Calculations on anatase-type zirconia (-3% biaxial (110) strain at constant perpendicular cell length) with hybrid DFT (HSE06) yield a computed band-gap energy of 5.7 eV. As measured, unstrained ZrO2 (phase not stated) has a band gap of 5.8 eV (indirect).

Calculations on YScInN3 [P3m1] (+3% shear strain between [11-20] and [1-100]) with PBE0 yield a computed band-gap energy of 2.9 eV.

With PBE0@PBE, we obtain for ordered GaAl0.5In0.5O3 [R3, no. 146] a computed band-gap energy of 5.0 eV.

Calculations on K3Sb [P63/mmc] with HSE06@PBE yield a computed band-gap energy of 1.0 eV. As measured, K3Sb (P63/mmc) has a band gap of 1.1 eV (α).

With PBE0, we obtain for WMo2Si6 [C222] (-2.4% uniaxial strain along [001]) a computed band-gap energy of 1.0 eV.

Calculations on ZrSi3Ge4 [P3m1, no. 156] with DFT (PBE) (remark: doubtful: so small a gap may close between the k-points) yield a computed band-gap energy of 0.0 eV.

With r2SCAN0, we obtain for β-magnesium chloride a computed band-gap energy of 8.0 eV. As measured, MgCl2 (R-3m) has a band gap of 9.2 eV.

With B3LYP, we obtain for ordered Ge0.75Si0.25 [P3m1, no. 156] a computed band-gap energy of 1.3 eV.

With B3PW91, we obtain for zinc-blende aluminum phosphide [F-43m, no. 216] a computed band-gap energy of 2.8 eV. When it is measured, the band gap is 2.49 eV (300 K, indirect).

Calculations on TiMoRu3Co3 [P-4m2] with revTPSS yield a computed band-gap energy of 0.0 eV.

With hybrid DFT (HSE06), we obtain for BaSrZr2O6 [Amm2] (+2.4% uniaxial strain along [001], other dimensions held) a computed band-gap energy of 4.8 eV.

With DFT (LDA), we obtain for HfVN2 [P4/mmm, no. 123] (-1.2% [100] uniaxial strain) (remark: not the ground state) a computed band-gap energy of 0.0 eV.

With PW91, we obtain for cubic perovskite SrFeO3 [Pm-3m] a computed band-gap energy of 0.0 eV. In experiments on SrFeO3 (Pm-3m), the band gap is 0.0 eV (film, ellipsometry).

With HSE06@PBE, we obtain for Pb2SiSe4 [P21/c] (+2% uniaxial strain along [001]) a computed band-gap energy of 2.3 eV.

Calculations on an atomically thin sheet of ordered W0.5Mo0.5SSe (biaxial in-plane strain ε = +2.25%) with DFT (r2SCAN) yield a computed band-gap energy of 1.2 eV.

With DFT (PBE), we obtain for rhombohedral perovskite potassium niobate a computed band-gap energy of 2.2 eV.

With rVV10, we obtain for hcp scandium [P63/mmc, no. 194] (biaxially strained by +0.75% in the (10-10) plane) a computed band-gap energy of 0.0 eV. When unstrained Sc (P63/mmc) is measured, the band gap is 0 eV (a metal, no gap).

With DFT (PBEsol), we obtain for GeS [R3m] (-0.75% biaxial strain in the (0001) plane) a computed band-gap energy of 0.2 eV. In the lab, unstrained GeS (orthorhombic) shows a band gap of 1.6 eV (indirect).

Calculations on Y2GaVO7 [Cm, no. 8] with DFT (PBEsol) yield a computed band-gap energy of 2.9 eV.

With HSEsol, we obtain for scandium tantalate (ScTaO4) [P-1, no. 2] (+0.5% [100] uniaxial strain) a computed band-gap energy of 4.9 eV.

Calculations on CdI2-type MgI2 [P-3m1] with HSE06@PBE yield a computed band-gap energy of 4.4 eV.

Calculations on SnWS3Se [P3m1, no. 156] with DFT (LDA) yield a computed band-gap energy of 0.0 eV.

With DFT (LDA), we obtain for an atomically thin sheet of AsVSe4 (lattice fixed to that of AsNbSe4) a computed band-gap energy of 0.0 eV.

Calculations on an atomically thin sheet of gallium selenide (GaSe) with DFT (PBEsol) yield a computed band-gap energy of 2.1 eV.